Calculated properties

As measured, GaSe (P-6m2) has an ionisation energy of 5.4 eV (ultraviolet photoemission in ultrahigh vacuum). With r²SCAN+D3(BJ), we obtain for an ultrathin sheet of delta-gallium selenide (P6_3mc, no. 186) (3 ML) a VBM depth below vacuum of 5.5 eV.

With DFT-PBEsol, we obtain for ScInAlN3 (P3m1, no. 156) a formation enthalpy of -1.0 eV/atom.

Calculations on Y substituting for Ca in anhydrite (CaSO4) (Cmcm) (16.7% Y) with DFT (r2SCAN) yield a net spin magnetisation per cell of 0.926 μ_B and a largest atomic spin magnetic moment of 0.634 μ_B.

Experiment gives In2O3 (Ia-3) an ionisation energy of 8.15 eV. With DFT-PBE, we obtain for the (0001) surface of corundum-type indium oxide (d_slab = 7.4 Å) a VBM depth below vacuum of 6.6 eV.

With DFT-PBE, we obtain for V_Si (q = 0) (site 2 of 2) in TaSiC2 (P3m1, no. 156) (biaxially strained by +1.5% in the (0001) plane (ordered-cell indices), supercell of 32 atoms) a density of states within about 0.4 eV of the Fermi energy of 0.294 states/eV per atom.

Calculations on P_S (site 1 of 4) in HfSnS4 (P3m1, no. 156) (site fraction 1/16) with HSEsol yield a calculated widest DOS gap near the Fermi level EF of 1.189 eV and a calculated E_gap (HOMO-LUMO) of 0.000 eV.

When LaScO3 (Pnma) is measured, the refractive index is 2.15 (film, ellipsometry at 400 nm). Calculations on lanthanum scandate (P2_1/m, no. 11) with DFT-PBE yield a mean high-frequency relative permittivity of 4.136 and a static refractive index n(0) averaged over directions of 2.034.

Calculations on the (11-20) surface of CdZnTe2 (P3m1, no. 156) (d_slab = 4.5 Å) with DFT-PBE yield an EA of 3.2 eV.